Formula, Symmetry, System, Method, Remark, Result, experimental value
HfTi3O8, C2/m, -, MACE-MPA-0+D3(BJ) (machine-learned potential), -, V/N 11.0 Å³/atom, -
trigonal ScGe2SbTe5, "P3m1, #156", -, DFT-LDA, doubtful: it includes the strain energy of another functional's geometry, formation energy -0.40 eV/atom, -
cubic tantalum nitride, -, -, DFT (PBEsol), -, D_calc 15.42 g/cm^3; mean nearest-neighbor separation 2.190 angstrom; cell parameter a 4.379 angstrom; mean Ta-site bond distance (CN = 6) 2.190 angstrom, "density 15.6 g/cm³ (δ, fcc), a = 4.33 Å (powder)"
BiSbTe3, -, 2D sheet, PBE+D3(BJ), -, average electron effective mass 0.10 m_e, -
hexagonal AlBAs2, "P-6m2, #187", -, vdW-DF-C09, -, V/N 22.9 Å³/atom, -
PbBi2TiO6, R3, -, r2SCAN meta-GGA, -, reciprocal of the direction-averaged inverse hole effective mass 0.916 m_e; arithmetic mean of the Voigt and Reuss shear moduli 12.02 GPa; VRH-averaged elastic modulus E 34.43 GPa; second-order elastic constant C11 162.0 GPa; second-order elastic constant C12 144.8 GPa, -
rhombohedral Ta2MoVC4, "R-3m, #166", -, PET-OMAD-S (machine-learned potential), -, lowest optical-branch frequency at the BZ center (negative for an imaginary mode) 82.46 cm-1, -
orthorhombic Ta3Al5, "Pmmm, #47", -, DFT-LDA, doubtful: it includes the strain energy of another functional's geometry, formation energy -0.22 eV/atom, -
monoclinic Cu2In2S3Se, "C2, #5", -, SevenNet-l3i5 (machine-learned potential), without LO-TO splitting, ω_max(Γ) 294 cm-1, -
rhombohedral YC3O6H3, "R3m, #160", -, DFT (PBEsol), -, V/N 9.3 Å³/atom, -
orthorhombic Si2CN4, "Aea2, #41", -1.2% biaxial strain in the (001) plane, GFN1-xTB (tight binding), -, energy relative to the unstrained structure 4.147 meV/atom; mean in-plane stress σ∥ (positive = tensile) -3.866 GPa, -
montroydite (mercuric oxide), "Pnma, #62", -, HSE06@PBE, -, computed energy gap 2.17 eV, "band gap 2.19 eV (powder, photoconductivity)"